DFT results

We ran HSE06 on neutral V<sub>W</sub> (next to 6 S) in WSSe (No. 187) (24 atoms/cell) (remark: doubtful) and found that its total spin moment per cell is 0.000 μB.

We ran LDA on Mo<sub>3</sub>ZrTe<sub>8</sub> (No. 6) and found that its mean density of states in a window of roughly ±0.4 eV centred on E<sub>F</sub> is 0.526 states/eV per atom.

When a 2D form of SnTe (No. 166) (2 monolayers) is calculated with HSEsol (remark: doubtful: the step to a band edge, which was taken from another method's bands, may not hold here), the calculated smallest valence-to-conduction band gap at the same k-point is 0.447 eV. When SnTe (ferroelectric distorted rock salt, 1 unit cell thick, Fm-3m) is measured, the band gap is 1.5 eV (few layers, film, 0.63 nm, (001) face, 4.7 K, scanning tunneling spectroscopy).

When In<sub>Pb</sub> in Sn<sub>2</sub>PbSSe<sub>2</sub> (No. 156) (on 1 of 4 sublattice sites) is calculated with AM05, the calculated ε(lowest unoccupied) − ε(highest occupied) is 0.000 eV.